Calculated properties

When a neutral vacancy on the Zn sublattice (V_Zn) in zinc germanium nitride (R3m) ((0001) biaxial strain ε = -0.8% (indexed on the ordered crystal's axes), 28 atoms per cell, elemental reference states) is calculated with GGA-PBEsol, the ΔEf is 4.02 eV.

We ran GGA-PBEsol on the (11-20) surface of In4AlP5 (R3m) (8.3 Å film) (remark: doubtful: it includes the strain energy of another functional's geometry) and found that its E_surf is 0.69 J/m2.

We ran rev-vdW-DF2 on PbSn₂O₃ (P2₁/m) and found that its average layer-to-layer distance is 4.945 Å.

We ran GGA-PBE on TiRuSi (Pnma) and found that its volume per atom is 14.6 Å³/atom. In experiments on TiRuSi (Ima2), the volume is 14.16 Å³/atom (diffraction).

We ran GGA-PBEsol on the (11-20) surface of InAlNSb (R3m) (7.7 Å film) (remark: doubtful: it includes the strain energy of another functional's geometry) and found that its E_surf is 0.32 J/m2.

When the (100) surface of LaNi2B2C (I4/mmm) (3.8 Å film) is calculated with MACE-MPA-0 (machine-learned potential), the E_surf is 1.61 J/m2.

We ran DFT-LDA on a (001) film of MnSe (about 10 Å thick) and found that its a-axis length is 3.609 Å, its average distance from each atom to its closest neighbor is 2.482 Å and its out-of-plane distance between the outermost atoms is 7.908 Å.

We ran r²SCAN on a neutral vacancy on the C sublattice (V_C) (next to 3 Si and 1 Ta) in TaNbSi₂C₄ (P3m1) (32-atom host supercell) and found that its electronic density of states near the Fermi level (within about 0.4 eV) is 0.411 states/eV per atom.

When a neutral vacancy on the Nb sublattice (V_Nb) in a sheet of niobium diselenide (36-site supercell, μ_Se at the Se-rich limit) is calculated with GGA-PBEsol (remark: doubtful: it includes the strain energy of another functional's geometry), the ΔEf is 2.39 eV.

We ran DFT-LDA on the (100) surface of MoWSi4 (Cmmm) (4.5 Å film) (remark: doubtful: it includes the strain energy of another functional's geometry) and found that its E_surf is 2.51 J/m2.

We ran r²SCAN on neutral Si on the P site (Si_P) (site 3 of 3) in a sheet of silicon phosphide (36-atom host supercell) (remark: doubtful) and found that its electron affinity (EA) is 4.92 eV.

We ran GGA-PBE on a neutral O interstitial (Oᵢ) in MgZn₂Te₃ (P3m1) (relative to the pure elements, supercell of 24 atoms) (remark: doubtful: it includes the strain energy of another functional's geometry) and found that its ΔEf is -1.32 eV.

We ran GGA-PBE on lithium antimonate (R-3) and found that its direction-averaged optical dielectric constant is 3.563, its n_avg (long-wavelength limit, mean over directions) is 1.887 and its signed birefringence (nε − nω) is -0.215.

We ran WC on AuGaSTe (R3m) and found that its electronic density of states near the Fermi level (within about 0.2 eV) is 0.133 states/eV per atom.

We ran r2SCAN+SOC on the (110) surface of LiGe2N3 (Cmc21) (4.8 Å film) (remark: doubtful: it includes the strain energy of another functional's geometry) and found that its E_surf is 1.52 J/m2.

We ran r²SCAN on a 2D form of ZrSnSSe₃ (Cm) (1 monolayer) and found that its ionisation energy is 6.31 eV.

We ran PBE+D3(BJ) on substitutional Pb on the Al site (Pb_Al) (next to 1 Al and 3 Se) in ordered AlSe₀.₅S₀.₅ (R3m) (1 out of 14) and found that its ΔE_sub is 2.16 eV.

We ran GGA-PBEsol on Ru₂TaNbO₈ (Immm) and found that its mean Ta–neighbor distance (6 nearest neighbors) is 2.001 Å.

When NbWTe4 (Pmn21) is calculated with PET-OMat-S (machine-learned potential), the E_f is -0.26 eV/atom.

We ran GGA-PBE on the (010) surface plane of fergusonite lanthanum niobate (5.7 Å slab) and found that its electron affinity (EA) is 2.47 eV.

We ran PET-OMat-S (machine-learned potential) on Ta₂W₄C₅N (Cm) and found that its volume per atom is 10.8 Å³/atom.

When CdZn₂Te₃ (P3m1) is calculated with GGA-PBE, the E_f is -0.45 eV/atom.

We ran GGA-PBE on the (110) surface of GdVO4 (I41/amd) (5.1 Å film) and found that its largest atomic spin magnetic moment is 6.768 μ_B.

We ran r²SCAN on the (001) surface plane of rock salt niobium carbide (Fm-3m) (13.4 Å slab) and found that its WF is 3.69 eV. When NbC (Fm-3m) is measured, the work function is 4.02 eV (298 K).

We ran DFT-LDA on a neutral vacancy on the Zr sublattice (V_Zr) in ZrTa₂C₃ (P-3m1) (relative to the pure elements, supercell of 24 atoms) (remark: doubtful: it includes the strain energy of another functional's geometry) and found that its ΔEf is 6.85 eV.

When a neutral vacancy on the Ge sublattice (V_Ge) in ordered Sn₀.₅Ge₀.₅O₂ (Pmn2₁) (24-atom host supercell) is calculated with GGA-PBE, the calculated largest eigenvalue gap in the neighborhood of the Fermi level is 0.922 eV and the calculated energy gap between occupied and unoccupied states is 0.000 eV.

We ran GGA-PBE on the (10-10) surface plane of NiAs-type BiNi (P6₃/mmc) (3.6 Å slab) and found that its electronic density of states near the Fermi level (within about 0.2 eV) is 1.321 states/eV per atom.

When substitutional Sb on the S site (Sb_S) (site 2 of 3) in PtSeS (P3m1) (8.33% Sb doping) is calculated with r2SCAN+D3(BJ), the a-axis length is 3.665 Å, the lattice parameter c is 15.13 Å, the mean dopant–neighbour distance over the 3 closest atoms is 2.633 Å and the lattice volume change on a per-atom basis is -1.344 %.

We ran PET-OMat-S (machine-learned potential) on SnSi3 (P3m1) and found that its volume per atom is 23.9 Å³/atom.

We ran DFT-LDA on substitutional Be on the Zn site (Be_Zn) (next to 1 S and 3 Te) in Cd₃Zn₂S₄Te (Cm) (1 out of 6) and found that its calculated largest eigenvalue gap in the neighborhood of the Fermi level is 0.519 eV and its calculated energy gap between occupied and unoccupied states is 0.519 eV.

We ran r2SCAN+SOC on Nb substituting for W in TaWMo (I4mm) (11.1% Nb) and found that its electronic density of states near the Fermi level (within about 0.4 eV) is 0.447 states/eV per atom.

When BaTeS₂ (P-42₁m) is calculated with r²SCAN, the volume per atom is 27.6 Å³/atom.